First-principles data

At the HSE06@PBE level, ordered Sn0.5Si0.5O2 (0 1 0) (Cmmm, no. 65) (d_slab = 16.1 Å) shows a calculated bandgap of 3.23 eV.

According to DFT-PBEsol, CoFe4 (10-11) (R-3m, no. 166) (d_slab = 6.2 Å) (remark: doubtful) has a γ_surf of 3.73 J/m2.

At the vdW-DF-C09 level, Sr4HfZrTi2O12 (I4/mmm) (remark: doubtful) shows a m_h* (harmonic average over directions) of 1.260 m_e.

At the SevenNet-l3i5+D3(BJ) (machine-learned potential) level, a neutral vacant Zn site (VZn) in ordered ZnGa0.5Al1.5O4 (R-3m, no. 166) (28 atoms per supercell, pure elements as reference) shows a formation enthalpy of 6.41 eV.

According to DFT-PBE, SnHfSe4 (Pc, no. 7) has a mass density of 6.977 g/cc, an average distance from each atom to its closest neighbor of 2.708 angstrom, a lattice constant a of 6.290 angstrom, a cell parameter along the b axis of 6.760 angstrom, a unit-cell edge length c of 6.872 angstrom and a conventional unit cell angle β of 92.72 degrees.

According to DFT-PBE, the (10-11) surface of Au4Ag (R-3m) (7.6 Å film) has an average distance from each atom to its closest neighbor of 2.852 angstrom, a distance between the top and bottom atomic planes of the slab of 7.230 angstrom and a smallest interatomic separation of 2.844 angstrom.

At the HSE06@PBE level, Zn2AsI (11-20) (P3m1, no. 156) (d_slab = 8.3 Å) shows a calculated smallest valence-to-conduction band gap at the same k-point of 2.421 eV.

According to MACE-MPA-0 (machine-learned potential), a neutral Si antisite on the Ge site (SiGe) (site 3 of 4) in Ge4SiC (P3m1, no. 156) (24 atoms per supercell, pure elements as reference) has a formation enthalpy of -0.10 eV.

At the DFT-PBE level, K3BrI2 (10-10) (P-3m1, no. 164) (d_slab = 12.9 Å) shows an average distance from each atom to its closest neighbor of 3.329 angstrom, a distance between the top and bottom atomic planes of the slab of 11.57 angstrom and a smallest interatomic separation of 3.103 angstrom.

According to DFT-PBEsol, WZ AlAs (11-20) (d_slab = 8.0 Å) has a γ_surf of 0.72 J/m2.

According to DFT-PBE, PdPtSi2 (0 1 0) (Pmn21, no. 31) (d_slab = 5.6 Å) has an average DOS within approximately ±0.2 eV of the Fermi level of 0.579 states/eV per atom.

According to DFT-PBE, a (110) film of TaC (about 8 Å thick, with Nb for the outermost Ta) has a WF of 3.97 eV.

At the PBE+D3(BJ) level, TaSe2 (P63/mmc, no. 194) shows an atomic volume of 21.4 Å³ per atom. Experiment gives it a volume of 21.58 Å³/atom (diffraction).

At the DFT-PBEsol level, NbTi (1 1 0) (I41/amd, no. 141) (d_slab = 6.8 Å) shows an average DOS within approximately ±0.2 eV of the Fermi level of 1.576 states/eV per atom.

According to DFT-PBE, ScLaSi (1 0 0) (I4/mmm, no. 139) (d_slab = 6.5 Å) has an average distance from each atom to its closest neighbor of 2.918 angstrom, a distance between the top and bottom atomic planes of the slab of 4.980 angstrom and a smallest interatomic separation of 2.740 angstrom.

According to DFT-PBEsol, Mo2WNb2 (R-3m, no. 166) has an average DOS within approximately ±0.2 eV of the Fermi level of 0.526 states/eV per atom.